DFT results

| Formula | Space group | Case | Theory | Result | observed |
|---|---|---|---|---|---|
| Au2InSn | P-6m2 | 1 + 1 superlattice | PET-OMAD-S (machine-learned potential) | volume per atom 22.1 Å³/atom | - |
| Rb₂Sn₂AsBi | P3m1, no. 156 | - | hybrid DFT (HSE06) | calculated Eg 0.39 eV | - |
| B2 PdCu | - | - | hybrid DFT (HSE06) | calculated Eg 0.00 eV | band gap 0 eV (metallic, no gap) |
| SbGaSe₂Te | R3m, no. 160 | - | rev-vdW-DF2 | formation energy from the elements -0.25 eV/atom | - |